Simulation summary

- SrTeO4 (No. 60): r²SCAN+rVV10 ΔHf -2.02 eV per atom
- FeSi-type RuGe: r²SCAN calculated band gap 0.17 eV [expt.: band gap = 0.15 eV (B20 cubic, ceramic, electrical resistivity)]
- rock-salt LaAs (Fm-3m): r²SCAN+rVV10 volume per atom 29.4 Å³/atom [expt.: volume = 28.72 Å³/atom (diffraction)]
- chalcopyrite MgSnAs2: TASK calculated offset of the lowest direct gap above the band gap from the TASK meta-GGA 0.00 eV
- AgIn5Se8 (No. 111): HSE BTE-calculated κ_latt in the direction of easiest heat flow at 300 K (DFT-HSE06) 3.09 W/(m K)
- Sc6SbSe5 (No. 12): GGA-PBEsol total magnetic moment per atom 0.00 μB/atom
- CuPdO2 (No. 53), (111) face: r²SCAN γ_surf 1.17 J m⁻²
- Li3V5O10 (No. 2): r²SCAN+U lowest optic-mode frequency ω_opt,min -72 1/cm
- Ta2V3Ge (No. 194), (11-21) face: r²SCAN γ_surf 2.57 J m⁻²
- LaMg4Ni (No. 51): r²SCAN volume per atom 22.8 Å³/atom
- Ca2Cu3AlGe4 (No. 115): r²SCAN e-ph-limited resistivity at 300 K, minimised over current direction 9.26 μΩ·cm
- Chevrel-phase Mo3Se4, (10-11) face: r²SCAN γ_surf 0.31 J m⁻²
- Hf3SiC2 (No. 194): r²SCAN volume per atom 14.5 Å³/atom
- FeCo7 (No. 229): revTPSS ΔHf 0.03 eV per atom
- In2BP3O12 (No. 176): r²SCANh ΔHf -2.35 eV per atom
- BaCdOS (No. 63): HSE total magnetic moment per atom 0.00 μB/atom
- HfZr2N4 (No. 63): r²SCAN density 8.14 g cm⁻³, decomposition energy (negative if stable) 59 meV per atom, cohesion energy 7.04 eV per atom
- HoFeCo (No. 74): r²SCAN energy width of the hyperbolic regime 0.00 eV, CIELAB chroma C*ab 3, lightness L* 80, red–green coordinate a* 2, colour coordinate b* 3, minimum plasma frequency over polarization directions 3.41 eV
- β-NaAlO2: G0W0 from r²SCAN smallest direct bandgap in single-shot GW (G₀W₀) with spin–orbit effects 7.44 eV, calculated difference between the direct and fundamental band gaps (G0W0+SOC) 0.06 eV
- Ga2GeS (No. 122): r²SCAN r²SCAN fraction of the positive part of CTE(300 K) compensated by modes with γi < 0 3 %, fully quasi-harmonic mean linear thermal expansivity at T = 300 K computed with r2SCAN 9.3 ×10⁻⁶ K⁻¹, r2SCAN thermoelastic relaxation strength Δ at 300 K 7.93 parts per thousand
- Ba2AgInO4 (No. 123): perturbation theory (r²SCAN) ε∞ (AMSET input) 4.5
- Cd3BeS4 (No. 31), (210) face: r²SCAN+rVV10 γ_surf 0.56 J m⁻²
- Zr3AlC (No. 127): r²SCAN total magnetic moment per atom 0.00 μB/atom
- Mo3Ir (No. 223): r²SCAN compression modulus 299 GPa
- InSb2Se3 (No. 164): r²SCAN+rVV10 visible light transmission (VLT) at 10 nm film thickness 28 %, Q_LSP (−ε′/ε″) at 1550 nm 0.00, reflectance R at λ = 1550 nm 41 %, polarization contrast in reflectance at 1550 nm 1 points
- Mg2HgS3 (No. 36): r²SCAN high-frequency dielectric constant 4.79
- CsPt2S3 (No. 166): HSE calculated band gap 2.27 eV
- Ca3GaAs3 (No. 62): first-order quasi-harmonic phonons in HSE06 (with r²SCAN's k-mesh correction) HSE06 volume at 300 K including vibrational effects 25.07 Å³/atom, proportion of the positive thermal expansion contribution cancelled by negative-Grüneisen phonons at 300 K in HSE06 0.00 %
- β-Si3N4 (P63/m): GW (G0W0 from r²SCAN) calculated band gap 6.76 eV [expt.: Si3N4 (amorphous): band gap = 5.0 eV (approximate value)]
- Sr2Ga2O5 (No. 61), (100) face: r²SCAN (remark: perhaps lowered by a distortion) γ_surf 1.09 J m⁻²
- InAs3Se6 (No. 11): r²SCAN+rVV10 compression modulus 26 GPa
- Tc8Rh (No. 139): r²SCAN+DMFT at 600 K with a fixed double counting, paramagnetic, with an assumed rate for phonons (remark: with mostly assumed scattering) DMFT resistivity at 600 K 11 μΩ·cm, S (DMFT, 600 K) 2.9 uV/K